* Pb2SnZnTe4 [Pm]: PBEsol formation energy -0.21 eV per atom
* Sc4Ru [I4/m], at the lattice parameters of Sc4Co: PBEsol calculated band gap 0.00 eV
* Ba4SbI5 [Immm]: r²SCAN mean electron effective mass 0.47 electron masses
* Nb2WMo5 [Imm2]: MACE-MPA-0 (machine-learned potential) formation energy -0.06 eV per atom
* indium oxide (In2O3) [C2/m]: HSE06 calculated smallest direct gap 2.553 eV [lab value: In2O3 (Ia-3): band gap = 2.6 eV]
* Y8ON [C2], +3% biaxial strain in the (010) plane: PBEsol density of states within about 0.2 eV of the Fermi level 1.302 states/eV per atom, energy relative to the unstrained cell 8.573 meV/atom, mean in-plane stress, positive in tension 1.566 GPa
* Ba3Ta2CrO9 [P-3m1], uniaxial [0001] strain of +1%: r²SCAN calculated band gap 0.00 eV
* delta′-niobium nitride [P6_3/mmc], [11-20] axis strained by +3%, remaining dimensions unchanged: HSE06 density of states within about 0.2 eV of the Fermi level 0.145 states/eV per atom
* W2Ru5Ni [Amm2], +1% biaxial strain parallel to (001): PBEsol volume 13.7 Å³ per atom
* Fe2WCSn [P4/mmm], -1% biaxial strain parallel to (001): BLYP net magnetic moment 0.70 μB per atom
* Co2Pd2Fe [I4mm]: r²SCAN (remark: doubtful: it relaxed to a cell whose proportions differ from the given one's by over 8%) net magnetic moment 1.52 μB per atom
* CsMg2Cu2As3 [Pmmm], at 1 gigapascals: MACE-MPA-0 (machine-learned potential) volume 23.8 Å³ per atom
* Ca4SnSiO8 [Cmmm]: SevenNet-0 (machine-learned potential) (remark: without LO-TO splitting) highest zone-center phonon frequency 844 cm⁻¹
* AgCoCu2Al6 [P3m1]: PET-OMat-S (machine-learned potential) formation energy -0.24 eV per atom
* BaHfV2O8 [P-3m1]: r²SCAN lattice constant a 5.610 Å, lattice constant c 7.281 Å, density 4.566 g/cm³, mean distance to the nearest neighbour 1.823 Å
* C40 vanadium disilicide: MACE-MPA-0 (machine-learned potential) bulk modulus 225 GPa [lab value: bulk modulus = 167.2 GPa (single crystal, Hill average of measured single-crystal elastic constants)]